| compound | symmetry | theory | volume [Å³ per atom] | expt. |
|---|---|---|---|---|
| MgAl4 | Immm | r²SCAN | 17.1 | - |
| tetragonal Ta4FeP | P4/mcc | r²SCAN | 15.6 | - |
| monoclinic Rb2CdP2Se6 | P21/c | r2SCAN+rVV10 | 29.1 | - |
| orthorhombic Ba4Ag3Al | Pmm2 | r²SCAN | 36.9 | - |
| triclinic Li2ThSnBr8 | P-1 | r2SCAN+rVV10 | 31.9 | - |
| La2Pt6SnSi | Pmmn | r²SCAN | 20.9 | - |
| cubic Au4BiSb | F-43m | r²SCAN | 21.2 | - |
| LiPdIO6 | P-31c | r²SCAN | 11.6 | - |
| CrRhGa2 | Fm-3m | r²SCAN | 13.9 | - |
| Sr3SnRuO7 | I4mm | r²SCAN | 13.7 | - |
| orthorhombic CaYNiS3 | Cmcm | r²SCAN | 20.4 | - |
| orthorhombic KVCl2F2 | Cmmm | r2SCAN+U | 20.4 | - |
| La3RuC4 | C2/m | r²SCAN | 17.8 | - |
| Y4CBiSb | Cmcm | r2SCAN+rVV10 | 25.9 | - |
| MgAu8Ge2 | C2/m | r²SCAN | 18.4 | - |
| hexagonal Y3Mg3CuAgGa | P-6 | r²SCAN | 22.5 | - |
| rhombohedral Mn4CrF10 | R-3m | r2SCAN+U | 11.6 | - |
| CoIr3 | Cmmm | r²SCAN | 13.6 | - |
| tetragonal Ba2Ag2TeSeF2 | P4mm | r²SCAN | 23.8 | - |
| orthorhombic Gd3Ni5Al19 | Cmcm | r²SCAN | 16.1 | volume = 16.41 Å³/atom (diffraction) |
| monoclinic C17H12N2O3 | Cc | r2SCAN+rVV10 | 9.2 | - |
| YHf | P-6m2 | r²SCAN | 26.7 | - |
| PdCu2Au2 | Cmc21 | r²SCAN | 14.8 | - |
| orthorhombic CsMgAuS2 | Cmme | r2SCAN+rVV10 | 26.5 | - |